First-principles data

compound; symmetry; experiment; functional; bulk elastic modulus [GPa]
Ni2In-type europium(II) hydride; -; EuH2 (Pnma): bulk modulus 39.9 GPa (powder, compression in helium); r2SCAN; 50
BeO7Si2Sr2; No. 113; -; r2SCAN; 113
CuGe12P3Si16; No. 1; -; r2SCAN; 86
Nd3O7Sb; No. 63; -; r2SCAN; 142